First-principles data

| compound | space group | system | functional | remark | result | experiment |
|---|---|---|---|---|---|---|
| MnNi12Ag3 | P4/mmm, no. 123 | - | DFT (PBEsol) | - | incompressibility 193 GPa | - |
| Rb5RhTeO2 | P4/mmm, no. 123 | at the lattice parameters of Rb5RhSeO2 | SevenNet-l3i5+D3(BJ) (machine-learned potential) | - | modulus of rigidity (Hill average) 10.17 GPa; Young's modulus E in the Hill approximation 27.09 GPa; second-order elastic constant C11 44.92 GPa; second-order elastic constant C12 11.14 GPa; second-order elastic constant C13 17.05 GPa; second-order elastic constant C33 67.94 GPa | - |
| stannite-type Cu2HgSnS4 | - | under uniaxial strain of -4.5% in the [100] direction | DFT (r2SCAN) | - | calculated E_gap 0.00 eV | unstrained Cu2HgSnS4 (I-42m): band gap = 0.9 eV (powder, diffuse reflectance) |
| VReSe3Te | Pm, no. 6 | - | r²SCAN+D3(BJ) | - | formation enthalpy -0.51 eV/atom | - |
| YSc2Sb3 | I4/mmm, no. 139 | - | DFT (PBEsol) | - | lowest optical-branch frequency at the BZ center (negative for an imaginary mode) 55.82 1/cm | - |
| Ba2SnTe3 | C2/c, no. 15 | ε_biax = +1.5% in the (001) plane | DFT (PBEsol) | - | average volume per atom 39.9 A^3/atom | - |
| MgMnSe2 | P4/mmm | at 5 GPa | hybrid DFT (HSE06) | not the ground state | average volume per atom 19.3 A^3/atom | - |
| U2TlSe6 | Immm, no. 71 | - | DFT (PBEsol) | - | maximum distance from U to its first-shell neighbors 2.889 Å | - |